We ran r2SCAN+rVV10 on Na2MnHfTe4 (space group P2/m) and found that its average volume per atom is 27.9 A^3/atom.

We ran r²SCAN on Sc6PtTe2 (space group P-62m) and found that its average volume per atom is 22.2 A^3/atom.

We ran r2SCAN+rVV10 on Rb<sub>2</sub>Pd<sub>2</sub>Hg (space group R-3m) and found that its average volume per atom is 38.8 A^3/atom.

We ran r2SCAN+rVV10 on NaCmPo<sub>2</sub> (space group R-3m) and found that its average volume per atom is 34.4 A^3/atom.

When Sr<sub>2</sub>NpHfO<sub>6</sub> (space group C2/m) is calculated with r²SCAN, the average volume per atom is 14.8 A^3/atom.

When Be2(BO3)I (space group R-3c) is calculated with r²SCAN, the average volume per atom is 14.6 A^3/atom.

In experiments on C5H6N2O2 (Ibam), the volume is 9.03 Å³/atom (100 K, diffraction). When C5H6N2O2 (space group Ibam) is calculated with r2SCAN+rVV10, the average volume per atom is 8.6 A^3/atom.

In the lab, Fe3Pt (Pm-3m) shows a volume of 12.97 Å³/atom (diffraction). We ran r²SCAN on Fe<sub>3</sub>Pt (space group Fm-3m) and found that its average volume per atom is 13.0 A^3/atom.

We ran r²SCAN on ScPd14Au (space group P4/mmm) and found that its average volume per atom is 15.3 A^3/atom.

When Ag<sub>2</sub>Zn<sub>2</sub>F<sub>7</sub> (space group P-1) is calculated with r²SCAN, the average volume per atom is 14.2 A^3/atom.

When Ba<sub>2</sub>CaMg (space group P4/mmm) is calculated with r²SCAN, the average volume per atom is 48.3 A^3/atom.

We ran r²SCAN on Ta<sub>5</sub>Nb<sub>4</sub>Mo (space group P4/mmm) and found that its average volume per atom is 17.8 A^3/atom.